BaSrCa2P2O (I4mm), -1% uniaxial strain along [001] by HSE06 -> volume 24 Å³/atom
Au₂GdSi₂ (I4/mmm) by PET-OMat-S (machine-learned potential) -> volume 19 Å³/atom; vs measured: volume = 18.30 Å³/atom (diffraction)
CuSr₂LiO₄ (P4/mmm) by SG4 -> volume 13 Å³/atom
MoSnY₂O₈ (I4̄) by r²SCAN-L -> volume 13 Å³/atom
SrPdAuSiGe (C2) by HSE06 -> volume 20 Å³/atom
CrB-type ScSi (Cmcm), at 5 GPa by PET-OMat-S (machine-learned potential) -> volume 17 Å³/atom
Ga₂CuAuTeSe₃ (Cm) by r²SCAN+SOC -> volume 24 Å³/atom
beta-Nb₂C by LDA -> volume 14 Å³/atom
HfZrO4 (P-4m2), at 10 GPa by PBEsol -> volume 10 Å³/atom
CN₂OS₂ (P2₁2₁2₁), at 1 GPa by HSE06+D3(BJ) -> volume 16 Å³/atom
Cd3HgS2Se2 (R3m) by PBEsol -> volume 27 Å³/atom
B1 AlN by LDA -> volume 8 Å³/atom; vs measured: AlN (P63mc): volume = 10.43 Å³/atom (diffraction)